crystal & symmetry & system & functional & remark & result & lab value \\
\hline
L12 PdCu3 & Pm-3m & -0.75% uniaxial strain along [110] & r2SCAN & - & ρ 9.946 g/cm³; mean nearest-neighbor separation 2.581 angstrom; min. Pd–1NN distance 2.581 angstrom; longest center-to-vertex distance in the Pd coordination polyhedron 2.602 angstrom; average Poisson strain 0.252 % & - \\
WCuPb2O6 & C2/m & - & MS2 & doubtful: it includes the strain energy of another functional's geometry & formation enthalpy -1.5 eV/atom & - \\
CoZr4Si4 & C2/m & - & r2SCAN & - & near-Fermi-level density of states (DOS, window half-width ≈ 0.2 eV) 0.370 states/eV per atom & - \\
1T-titanium ditelluride & P-3m1 & -0.5% [11-20] uniaxial strain & rVV10 & - & atomic volume 28 Å³/atom & unstrained TiTe2 (P-3m1): volume = 26.76 Å³/atom (diffraction) \\
C7H5P & Pc & - & r2SCAN+rVV10 & - & effective mass of electrons 2.03 m₀ & - \\
Mg6MnAs2 & P3 & - & mBEEF & doubtful: it includes the strain energy of another functional's geometry & formation enthalpy -0.2 eV/atom & - \\
PbSrCu2Lu2S6 & Amm2 & +0.75% [100] uniaxial strain & r2SCAN & - & strain energy E_s 0.387 meV/atom; uniaxial stress (tension positive) 0.779 GPa & - \\
CrO2Cl2 & P21 & at p = 1.5 GPa & r2SCAN+D3(BJ) & - & calculated bandgap 2.1 eV & - \\